- GaGeTe in C2/m, +2.25% axial strain in the [100] direction: r²SCAN+rVV10 lattice constant a 7.174 Å, lattice constant b 4.031 Å, lattice constant c 11.88 Å, density 5.331 g/cm³, mean distance to the nearest neighbour 2.505 Å, shortest distance from Ge to its first shell of neighbours 2.426 Å [observed: unstrained GaGeTe (rhombohedral, R-3m): density 5.46 g/cm³ (calculated from lattice parameters, X-ray)]
- Nb5Co in P2/m: r2SCAN meta-GGA lattice constant a 4.556 Å, lattice constant b 3.254 Å, lattice constant c 7.108 Å, density 8.706 g/cm³, mean distance to the nearest neighbour 2.717 Å, mean distance from Co to its 8 nearest neighbours 2.748 Å
- MnTe in Cmc2₁, +1.6% axial strain in the [100] direction: DFT (PBEsol) lattice constant a 4.450 Å, lattice constant b 7.317 Å, lattice constant c 7.146 Å, density 5.211 g/cm³, mean distance to the nearest neighbour 2.656 Å, shortest distance from Te to its first shell of neighbours 2.656 Å [observed: unstrained MnTe (hexagonal, P63/mmc): density 6 g/cm³ (298 K)]
- Cu₂VS₄ in P4̄2m: r²SCAN+D3(BJ) lattice constant a 5.357 Å, lattice constant c 4.938 Å, density 3.589 g/cm³, mean distance to the nearest neighbour 2.194 Å, shortest distance from V to its first shell of neighbours 2.167 Å, longest distance from V to its first shell of neighbours 2.167 Å
- FeB-type TiSi in Pnma, +1% biaxial strain in the (001) plane: r2SCAN meta-GGA lattice constant a 6.569 Å, lattice constant b 3.671 Å, lattice constant c 4.963 Å, density 4.215 g/cm³, mean distance to the nearest neighbour 2.483 Å, shortest distance from Si to its first shell of neighbours 2.403 Å [observed: TiSi (Pnma): a = 6.55, b = 3.64, c = 4.99 Å (published cell of synthetic TiSi, on the paper's own axes); unstrained TiSi (FeB type, Pnma): density 4.34 g/cm³]
- Pb₂CdSn₂S₅ in R3̄m: r2SCAN meta-GGA lattice constant a 4.113 Å, lattice constant c 50.18 Å, density 6.263 g/cm³, mean distance to the nearest neighbour 2.884 Å
- B2 MnRh: r2SCAN meta-GGA lattice constant a 3.022 Å, density 9.493 g/cm³, mean distance to the nearest neighbour 2.618 Å [observed: a = 3.044 Å (β, CsCl type)]
- SrCuGe in P6̄m2: r2SCAN meta-GGA lattice constant a 4.167 Å, lattice constant c 4.661 Å, density 5.302 g/cm³, mean distance to the nearest neighbour 2.720 Å
- SnHgS₂ in P3̄m1: r2SCAN meta-GGA lattice constant a 3.657 Å, lattice constant c 9.225 Å, density 5.958 g/cm³, mean distance to the nearest neighbour 2.845 Å, mean distance from Hg to its 12 nearest neighbours 3.721 Å
- V2Ru3 in I4/mmm: r2SCAN meta-GGA lattice constant a 2.983 Å, lattice constant c 15.26 Å, density 9.913 g/cm³, mean distance to the nearest neighbour 2.498 Å
- TaNbMo₈ in Cmmm, -1% biaxial strain parallel to (001): r2SCAN meta-GGA lattice constant a 4.446 Å, lattice constant b 15.78 Å, lattice constant c 4.533 Å, density 10.88 g/cm³, mean distance to the nearest neighbour 2.705 Å, shortest distance from Nb to its first shell of neighbours 2.756 Å
- Mg₂GeO₄ in Fd3̄m: r2SCAN meta-GGA lattice constant a 8.248 Å, density 4.386 g/cm³, mean distance to the nearest neighbour 1.863 Å, shortest distance from Ge to its first shell of neighbours 1.782 Å, longest distance from Ge to its first shell of neighbours 1.782 Å [observed: a = 8.255 Å (spinel), density 4.389 g/cm³ (spinel, single crystal, 298 K)]
- CsCl-type FeAl: r2SCAN meta-GGA lattice constant a 2.850 Å, density 5.940 g/cm³, mean distance to the nearest neighbour 2.468 Å, mean distance from Fe to its 8 nearest neighbours 2.468 Å [observed: a = 2.9 Å (B2, κ2 phase in aluminium bronze), density 5.56 g/cm³]
- ScZrGa₄ in F4̄3m: r2SCAN meta-GGA lattice constant a 7.427 Å, density 6.731 g/cm³, mean distance to the nearest neighbour 2.777 Å
- Ta₂NbAsP₂ in Amm2, -2% axial strain in the [001] direction: r2SCAN meta-GGA lattice constant a 3.374 Å, lattice constant b 10.13 Å, lattice constant c 5.697 Å, density 10.09 g/cm³, mean distance to the nearest neighbour 2.543 Å, shortest distance from P to its first shell of neighbours 2.527 Å
- Nb₈AsP₇ in Cmm2, +0.8% biaxial strain parallel to (010): r2SCAN meta-GGA lattice constant a 6.755 Å, lattice constant b 6.679 Å, lattice constant c 11.57 Å, density 6.583 g/cm³, mean distance to the nearest neighbour 2.551 Å, shortest distance from P to its first shell of neighbours 2.543 Å
- Sc₄Se₃SCl₄ in Fmm2, +2% biaxial strain parallel to (001): r²SCAN+D3(BJ) lattice constant a 7.591 Å, lattice constant b 10.78 Å, lattice constant c 14.60 Å, density 3.283 g/cm³, mean distance to the nearest neighbour 2.567 Å, shortest distance from S to its first shell of neighbours 2.593 Å
- MgZn₃O₄ in Cmmm, -1.2% axial strain in the [100] direction: r2SCAN meta-GGA lattice constant a 5.948 Å, lattice constant b 8.567 Å, lattice constant c 3.018 Å, density 6.143 g/cm³, mean distance to the nearest neighbour 2.113 Å, shortest distance from O to its first shell of neighbours 2.101 Å
- MgCd₅S₂Te₄ in P3m1: r2SCAN meta-GGA lattice constant a 4.469 Å, lattice constant c 21.83 Å, density 5.105 g/cm³, mean distance to the nearest neighbour 2.668 Å
- Mg₂Zn₂STe₃ in Pmm2, +3% axial strain in the [100] direction: r2SCAN meta-GGA lattice constant a 4.416 Å, lattice constant b 8.699 Å, lattice constant c 5.977 Å, density 4.298 g/cm³, mean distance to the nearest neighbour 2.556 Å, shortest distance from S to its first shell of neighbours 2.452 Å
- Cs₂LiScCl₆ in Fm3̄m: HSE06 hybrid DFT lattice constant a 10.34 Å, density 3.186 g/cm³, mean distance to the nearest neighbour 2.750 Å
- InGaN₂ in I4̄2d, +0.5% biaxial strain parallel to (001): r2SCAN meta-GGA lattice constant a 4.801 Å, lattice constant c 9.320 Å, density 6.572 g/cm³, mean distance to the nearest neighbour 2.013 Å, shortest distance from Ga to its first shell of neighbours 1.963 Å, longest distance from Ga to its first shell of neighbours 1.963 Å
- Ga₂AlBP₄ in Amm2, -1.5% axial strain in the [010] direction: r2SCAN meta-GGA lattice constant a 3.701 Å, lattice constant b 7.329 Å, lattice constant c 10.58 Å, density 3.485 g/cm³, mean distance to the nearest neighbour 2.173 Å, shortest distance from Ga to its first shell of neighbours 2.273 Å
- SrIrCuZn in R3m: DFT (PBEsol) lattice constant a 4.298 Å, lattice constant c 15.56 Å, density 8.180 g/cm³, mean distance to the nearest neighbour 2.594 Å